DFT results

When H2PbRu2As2O10 in C2/m, monoclinic is calculated with DFT (PBE) (remark: not the ground state), the V/N is 12.3 A^3/atom. We ran PBE0@PBE on Ga2AlP3 in P3m1 and found that its calculated band gap is 2.93 eV. We ran SevenNet-l3i5 (machine-learned potential) on ordered Hf0.5Ti0.5Ge in P21/m, monoclinic and found that its V/N is 17.4 A^3/atom. Experiment gives MnPt3 (Pm-3m) at ambient pressure a volume of 14.83 Å³/atom (diffraction). We ran SevenNet-l3i5 (machine-learned potential) on L12 MnPt3 in Pm-3m, cubic (pressure: 3 GPa) and found that its V/N is 15.0 A^3/atom.